DFT results

When MoSeTe in P-6m2 ((0001) biaxial strain, ε = +1.5%) is calculated with PBE+D3(BJ), the lattice parameter a is 3.429 angstrom, the cell parameter along the c axis is 13.09 angstrom, the crystallographic density D_x is 7.537 g cm⁻³, the avg. NN distance r_NN is 2.631 angstrom, the shortest Se nearest-neighbour distance is 2.560 angstrom and the longest Se bond length in the first coordination shell is 2.560 angstrom. When Rb2Ni3S4 in Fmmm (-1.5% uniaxial strain along [010]) is calculated with GGA-PBEsol, the lattice parameter a is 5.843 angstrom, the unit-cell parameter b is 9.710 angstrom, the cell parameter along the c axis is 13.64 angstrom, the crystallographic density D_x is 4.079 g cm⁻³, the avg. NN distance r_NN is 2.427 angstrom and the shortest S nearest-neighbour distance is 2.174 angstrom. In experiments on Rb2Ni3S4 (Fmmm), a = 5.875, b = 9.926, c = 13.649 Å (powder XRD, on the paper's own axes). When In3Sc2YN6 in C2/m ([010] axis strained uniaxially by -0.8%) is calculated with GGA-PBEsol, the lattice parameter a is 10.39 angstrom, the unit-cell parameter b is 4.596 angstrom, the cell parameter along the c axis is 6.564 angstrom, the crystallographic density D_x is 6.795 g cm⁻³, the avg. NN distance r_NN is 2.255 angstrom and the shortest Y nearest-neighbour distance is 2.298 angstrom. When HgGeO3 in R32 is calculated with GGA-PBEsol, the lattice parameter a is 5.502 angstrom, the cell parameter along the c axis is 13.45 angstrom, the crystallographic density D_x is 9.076 g cm⁻³, the avg. NN distance r_NN is 1.990 angstrom, the shortest Hg nearest-neighbour distance is 2.194 angstrom and the longest Hg bond length in the first coordination shell is 2.194 angstrom. When WMoN2 in P3m1 (+3.6% uniaxial strain along [11-20]) is calculated with GGA-PBEsol, the lattice parameter a is 2.839 angstrom, the cell parameter along the c axis is 11.33 angstrom, the crystallographic density D_x is 12.64 g cm⁻³, the avg. NN distance r_NN is 2.141 angstrom, the shortest W nearest-neighbour distance is 2.116 angstrom and the longest W bond length in the first coordination shell is 2.243 angstrom. When MnLiSiO4 in P2_12_12_1 is calculated with PBE+U, the lattice parameter a is 4.807 angstrom, the unit-cell parameter b is 6.018 angstrom and the cell parameter along the c axis is 10.04 angstrom. When NbRuB in P-62m (+1.5% uniaxial strain along [11-20]) is calculated with GGA-PBE, the lattice parameter a is 6.321 angstrom, the cell parameter along the c axis is 3.203 angstrom, the crystallographic density D_x is 9.132 g cm⁻³, the avg. NN distance r_NN is 2.361 angstrom, the shortest Ru nearest-neighbour distance is 2.225 angstrom and the longest Ru bond length in the first coordination shell is 2.798 angstrom. We ran r²SCAN on GaAg6Sb in Pmm2 ([100] axis strained uniaxially by -1.5%) and found that its lattice parameter a is 4.657 angstrom, its unit-cell parameter b is 6.131 angstrom, its cell parameter along the c axis is 5.094 angstrom, its crystallographic density D_x is 9.577 g cm⁻³, its avg. NN distance r_NN is 2.878 angstrom and its shortest Ag nearest-neighbour distance is 2.848 angstrom.